CdGeI6 (P312), two-dimensional structure, 3L; PBE+D3; ionization potential (IP): 5.97 eV
CGe3Si4 (Pm); PBE; electronic density of states near the Fermi level (within about 0.4 eV): 0.146 states/eV per atom; enthalpy of mixing ΔH_mix from the Ama2 end members SiGe and SiC: 94.89 meV/atom
Ag2GeS3 (Cmc2_1); r²SCAN; conduction-band effective mass: 0.17 m0
In4Ga2P3As3 (Cm); MACE-MPA-0 (machine-learned potential); bulk modulus B: 62 GPa
wurtzite GaP; HSE06@PBE; computed band gap: 2.03 eV; vs lab value: GaP (P63mc): band gap = 2.19 eV (nanostructure, film, 10 K, photoluminescence excitation)
ordered Sn0.5Si0.5O2 (P-42_1m); HSE06@PBE; computed widest DOS gap near the Fermi level E_F: 3.930 eV; computed HOMO-LUMO gap: 3.930 eV
La3Sc, (0001) slab, thickness: approx. 8 Å; AM05; workfunction: 3.16 eV
HfSeTe (P3m1), two-dimensional structure, 1-layer-thick film; PBE+D3(BJ); average nearest-neighbor distance ⟨d_NN⟩: 2.738 Å; vertical distance between the top and bottom atoms: 3.363 Å; lattice constant a: 3.817 Å
TaSe2 (P63/mmc), sheet, 2 layers; optB86b-vdW; workfunction: 5.59 eV; vs lab value: TaSe2 (P63/mmc): work function = 5.5 eV (film, 4 layers, in-situ ultraviolet photoemission)
BeMgO2 (Cm); PBE; theoretical density: 2.870 g cm⁻³; average nearest-neighbor distance ⟨d_NN⟩: 1.747 Å; lattice constant a: 10.85 Å; b lattice parameter: 3.011 Å; c lattice constant: 5.285 Å; ∠(a, c) of the conventional cell: 118.9 deg
CdFe2O4 (I41/amd), Al substituting for Fe, 1 in 8; PBEsol; lattice constant a: 6.023 Å; c lattice constant: 8.841 Å; ⟨d_NN⟩ (dopant site, 6-fold coordination): 1.930 Å; relative variation of the volume per atom: -1.056 %
SiC (P63/mmc), (11-20) surface, 5.7 Å film; revPBE (remark: doubtful); workfunction: 5.81 eV; vs lab value: SiC (phase not stated): work function = 4.4 eV